{"formula": "Ag1 Ta1", "sg": "Cmme", "xc": "DFT (PBEsol)", "V/N [Å3/atom]": 17}
{"formula": "B6 Mg1 Ta2", "sg": "P6/mmm", "xc": "PET-OMat-S (machine-learned potential)", "V/N [Å3/atom]": 9}
{"formula": "Ga3Y4BN8", "sg": "P3m1", "xc": "r2SCAN meta-GGA", "V/N [Å3/atom]": 14}
{"formula": "Ga1 In2 N5 Sc2", "sg": "R3m", "case": "at a pressure of 20 GPa", "xc": "PET-OMat-S (machine-learned potential)", "V/N [Å3/atom]": 11}
{"formula": "α′-Ag3In", "sg": "Pm-3m", "xc": "HSE06 hybrid DFT", "V/N [Å3/atom]": 19, "measured": "volume 17.79 Å³/atom (diffraction)"}
{"formula": "Ag1 Bi2 Sn1 Te4", "sg": "P2/m", "case": "at a pressure of 2 GPa", "xc": "r2SCAN meta-GGA", "V/N [Å3/atom]": 30}
{"formula": "Au1 In4 Ni2", "sg": "R-3m", "xc": "AM05", "V/N [Å3/atom]": 19}
{"formula": "Be4 Te5 Zn1", "sg": "I-4m2", "xc": "DFT (PBEsol)", "V/N [Å3/atom]": 23}
{"formula": "Co4 Mn3 Si1", "sg": "I4/mmm", "xc": "optPBE-vdW", "V/N [Å3/atom]": 11}
{"formula": "Ba2 F2 O2 Pt1", "sg": "I4/mmm", "case": "-3.6% equibiaxial strain in (110)", "xc": "DFT (PBEsol)", "V/N [Å3/atom]": 16}
{"formula": "F8 Na3 Ta1", "sg": "C2/c", "case": "+2% equibiaxial strain in (100)", "xc": "PET-OMat-S+D3(BJ) (machine-learned potential)", "V/N [Å3/atom]": 13, "measured": "unstrained F8 Na3 Ta1 (C2/c): volume 12.28 Å³/atom (153 K, diffraction)"}
{"formula": "Pd1 Sc1", "sg": "Cmmm", "xc": "CHGNet 0.3.0 (machine-learned potential)", "V/N [Å3/atom]": 18, "measured": "Pd1 Sc1 (Pm-3m): volume 17.69 Å³/atom (diffraction)"}
{"formula": "Mo3 Se4 Te4 V1", "sg": "Pm", "case": "uniaxially strained by -1.5% along [010]", "xc": "r2SCAN+rVV10", "V/N [Å3/atom]": 23}
{"formula": "Pb7 S1 Te6", "sg": "C2/m", "case": "+0.5% equibiaxial strain in (001)", "xc": "DFT (PBEsol)", "V/N [Å3/atom]": 32}
{"formula": "HfGa2-type TiAl2", "xc": "MACE-MPA-0 (machine-learned potential)", "V/N [Å3/atom]": 16, "measured": "TiAl2 (Cmmm): volume 16.09 Å³/atom (diffraction)"}
{"formula": "Al2 As1 Ga3 P4", "sg": "R3m", "xc": "DFT (PBEsol)", "V/N [Å3/atom]": 21}
{"formula": "C10H8BrP3O2", "sg": "P21/m", "xc": "rVV10", "V/N [Å3/atom]": 13}
{"formula": "C16H8Se3", "sg": "P2_12_12_1", "xc": "rVV10", "V/N [Å3/atom]": 12}
{"formula": "Ba2ScBiO6", "sg": "R-3", "xc": "DFT (PBEsol)", "V/N [Å3/atom]": 15}
{"formula": "Ba1 O6 Sr1 Zr2", "sg": "Imm2", "case": "uniaxially strained by -2% along [100]", "xc": "rSCAN", "V/N [Å3/atom]": 14}
{"formula": "As1 Bi1 Tl2", "sg": "I-42d", "case": "-2.4% equibiaxial strain in (110)", "xc": "PET-OMat-S (machine-learned potential)", "V/N [Å3/atom]": 36}
{"formula": "Hf3Sn2O10", "sg": "R-3m", "xc": "DFT (PBEsol)", "V/N [Å3/atom]": 11}
{"formula": "FeIr3", "sg": "P63/mmc", "xc": "DFT (PBEsol)", "remark": "not the ground state", "V/N [Å3/atom]": 13}
{"formula": "Ta3Ti2W3", "sg": "Immm", "case": "-0.8% uniaxial strain along [001]", "xc": "HSE06 hybrid DFT", "V/N [Å3/atom]": 17}